1. trigonal CdSe (cadmium selenide) (P3121): DFT-r2SCAN lattice constant a 4.227 Å, lattice constant c 9.912 Å, density 6.217 g/cm³, mean distance to the nearest neighbour 2.666 Å; vs measured: CdSe (cadmoselite (β), P63mc): density 5.6 g/cm³
2. orthorhombic RuCoAl (Cmcm), under biaxial strain of +0.8% in the (001) plane: optB88-vdW density of states within about 0.2 eV of the Fermi level 1.064 states/eV per atom, spin polarisation near the Fermi level -34.93 %, largest spin moment on one atom 1.577 μB
3. tetragonal FeCu2Al4 (I4/mmm): DFT-r2SCAN density of states within about 0.2 eV of the Fermi level 0.458 states/eV per atom
4. tetragonal TaAu6Al (P4/mmm): DFT-HSE06 volume 17.4 Å³/atom
5. ThSeF2 (Pmmn): DFT-r2SCAN hole mass (harmonic mean over directions) 0.519 m_e
6. cubic VCu3 (Pm-3m): DFT-PBEsol net magnetic moment 0.75 μB/atom
7. Ti6SeO5 (P-62m): DFT-HSE06 theoretical band gap 0.00 eV
8. monoclinic Rh2SbAsSe2 (P21): r2SCAN+SOC volume 19.0 Å³/atom
9. monoclinic NbOBr2 (niobium oxide dibromide) (C2): rVV10 formation energy -1.85 eV/atom
10. La2Se3 (Pnma): DFT-r2SCAN formation energy -2.35 eV/atom; vs measured: La2Se3 (I-43d): formation enthalpy -223 kcal/mol (298 K)
11. cubic Cu3Ni (Pm-3m), in the Cu3Al lattice: LAK density of states within about 0.2 eV of the Fermi level 0.569 states/eV per atom, mean Fermi velocity 3.923 10⁵ m/s, spin polarisation near the Fermi level -27.70 %, largest spin moment on one atom 0.245 μB
12. rhombohedral CaTaO3 (R3c): DFT-HSE06 (remark: doubtful: it includes the strain energy of another functional's geometry) formation energy -2.85 eV/atom
13. orthorhombic Fe2Co2NiPt3 (Fmmm): DFT-r2SCAN formation energy -0.25 eV/atom
14. rhombohedral Cs2K2ZnP2 (R-3m): DFT-r2SCAN theoretical band gap 1.30 eV
15. cubic perovskite calcium ferrate(IV) (Pm-3m): LDA (VWN) density of states within about 0.2 eV of the Fermi level 0.235 states/eV per atom, spin polarisation near the Fermi level -34.89 %, largest spin moment on one atom 2.585 μB; vs measured: CaFeO3 (Pnma): ordered moment 3.5 μB (for Fe, the larger of two Fe moments, in a spiral model, at 15 K, by neutron diffraction, on a powder)
16. Hf2Mn3Fe (R-3m): DFT-HSE06 net magnetic moment 1.82 μB/atom
17. orthorhombic TaV3Mo4 (Pmmm): DFT-PBEsol bulk modulus 243 GPa
18. KB2BiO6 (R-3), on the lattice of KB2SbO6: DFT-PBEsol static dielectric constant 8.5
19. HfGe (Fm-3m): MS2 density of states within about 0.2 eV of the Fermi level 0.268 states/eV per atom, mean Fermi velocity 4.876 10⁵ m/s
20. K2Ag2ThS4 (C2/m): DFT-r2SCAN lowest optical phonon at the zone centre (negative if imaginary) 56.96 cm⁻¹, mean electronic relative permittivity 4.957, long-wavelength refractive index (mean over directions) 2.226
21. Mn2RuC6As6 (P-31m): DFT-PBEsol bulk modulus 22 GPa
22. rhombohedral PtNi (R-3m), in the CuNi lattice: DFT-PBEsol net magnetic moment 0.38 μB/atom; vs measured: unstrained Ni0.5Pt0.5 (alloy, Fm-3m): saturation moment per atom 0.22 μB (average moment per atom)
23. cubic Pd3In (Pm-3m), under biaxial strain of +1.5% in the (111) plane: DFT-PBEsol lowest optical phonon at the zone centre (negative if imaginary) 117.6 cm⁻¹
24. tetragonal Ag2ZnPbTe4 (I-42m), at 2 gigapascals: DFT-r2SCAN (remark: without LO-TO splitting) highest zone-center phonon frequency 193 cm-1